Calculated properties

[PBEsol] ordered Ba₀.₅Sr₀.₅ZnIn (P-3m1): elastic constant C33 = 44.38 GPa, elastic constant C44 = 19.93 GPa, Poisson's ratio (Hill average) = 0.238, longitudinal speed of sound in a polycrystal = 3.455 km/s, transverse speed of sound in a polycrystal = 2.024 km/s, elastic Debye temperature = 220.4 K
[PET-OMat-S (machine-learned potential)] Li₂CdGeSe₄ (I-42m): volume = 22.8 Å³/atom
[r2SCAN+D3(BJ)] CsKLuInCl₆ (R3), with the lattice vectors of CsKScInCl₆: mean electronic relative permittivity = 3.016, long-wavelength refractive index (mean over directions) = 1.737, birefringence (extraordinary less ordinary index) = -0.028
[PBEsol] Li₄SrAs₂ (R-3m): bulk modulus = 40 GPa
[PET-MAD-S 1.6 (machine-learned potential)] Mg2YAg3 (P4/mmm): volume = 20.0 Å³/atom
[GAM] InGa3PSb3 (P3m1): computed band gap = 0.00 eV
[r2SCAN] Cr4Zn (I4/m) (remark: without LO-TO splitting): highest zone-center phonon frequency = 316 cm-1
[r2SCAN] LiAg₄H₅ (I4/m), with the lattice vectors of LiAg₄F₅: lowest optical phonon at the zone centre (negative if imaginary) = -600.9 cm⁻¹
[PET-OMat-S+D3(BJ) (machine-learned potential)] NaBO2 (Cmc21), -3% uniaxial strain along [010] (remark: doubtful: it relaxed to a cell whose proportions differ from the given one's by over 8%): lowest optical phonon at the zone centre (negative if imaginary) = 11.54 cm⁻¹
[r2SCAN] Pd3In (Pm-3m), +1.5% biaxial strain in the (111) plane: volume = 16.2 Å³/atom
[GW (G0W0@r2SCAN)] YOBr (P4/nmm), with the lattice vectors of LaOBr: computed band gap = 5.84 eV
[r2SCAN] FeP2 (Immm) (remark: doubtful: it relaxed to a cell whose proportions differ from the given one's by over 8%): density of states within about 0.4 eV of the Fermi level = 0.302 states/eV per atom, highest zone-centre vibration of the computed cell = 429.8 cm⁻¹
[PBEsol] CdTiBr6 (R-3): computed smallest direct gap = 1.342 eV
[HSE06] NbRuSi (I4mm): computed band gap = 0.00 eV; vs expt.: NbRuSi (TiFeSi type, oI36, Ima2): band gap = 0 eV (a metal, no gap)
[rVV10] TaPt₂SSe₅ (P3m1), (0001)-plane biaxial strain: -1.6% (remark: without LO-TO splitting): highest zone-center phonon frequency = 306 cm-1
[HSE06] Ti4C2PSe (P-6m2): density of states within about 0.2 eV of the Fermi level = 0.300 states/eV per atom
[GAM] B₅As₂Sb₃ (Imm2): computed band gap = 0.98 eV
[r2SCAN] YTiB₄ (Pmmm): volume = 10.4 Å³/atom
[PBEsol] CuHg₂AlTeS₃ (P1) (remark: doubtful: the gap is so narrow that the bands may be inverted): hole mass (harmonic mean over directions) = 0.360 m_e
[r2SCAN] SnPb5O8 (P-1): mean electronic relative permittivity = 5.312, long-wavelength refractive index (mean over directions) = 2.305
[r2SCAN+rVV10] SrPt₂Al₉ (P6/mmm): volume = 19.1 Å³/atom
[Stillinger-Weber (force field)] CdHg3Zn2Te6 (P3m1): lowest optical phonon at the zone centre (negative if imaginary) = 19.16 cm⁻¹
[HSE06] Hf₄Ni (I4/m), at 6 GPa: volume = 19.0 Å³/atom
[HSE06] Cu₂HgSiS₄ (I-42m): computed smallest direct gap = 1.583 eV
[r2SCAN] ScPdAs (Pnma): formation energy = -1.23 eV/atom
[r2SCAN] CrIn2SbO8 (Cmmm): volume = 11.7 Å³/atom
[PBEsol] ZnIn₂GeO₆ (R-3): shear modulus (Hill average) = 65.53 GPa, Young's modulus (Hill average) = 171.1 GPa, elastic constant C11 = 288.2 GPa, elastic constant C12 = 144.0 GPa, elastic constant C13 = 71.74 GPa
[PET-OMat-S (machine-learned potential)] HgSc₂Se₄ (P-42m): elastic constant C44 = 10.02 GPa, Poisson's ratio (Hill average) = 0.353, longitudinal speed of sound in a polycrystal = 2.717 km/s, transverse speed of sound in a polycrystal = 1.295 km/s, elastic Debye temperature = 138.8 K
[PET-OMat-S+D3(BJ) (machine-learned potential)] PbSb2O6-type CaSb₂O₆ (P-31m), (0001)-plane biaxial strain: -1.5%: mean lattice thermal conductivity at 300 K = 11.83 W/(m K), lattice thermal conductivity across the c axis at 300 K = 14.62 W/(m K), lattice thermal conductivity along the c axis at 300 K = 6.266 W/(m K), mean lattice thermal conductivity at 300 K with a single isotope of each element = 11.96 W/(m K)
[PBEsol] SrAgLiSi2 (I-4m2): density of states within about 0.2 eV of the Fermi level = 0.336 states/eV per atom, shear modulus (Hill average) = 43.34 GPa, Young's modulus (Hill average) = 105.5 GPa, elastic constant C11 = 113.1 GPa, elastic constant C12 = 26.17 GPa, elastic constant C13 = 42.40 GPa
[SevenNet-l3i5 (machine-learned potential)] Al₂Se₃ (Imm2): volume = 26.0 Å³/atom; vs expt.: Al2Se3 (Cc): volume = 24.63 Å³/atom (diffraction)
[r2SCAN+D3(BJ)-ATM] Na2H2Cl3F (Pm): mean electron effective mass = 0.47 m_e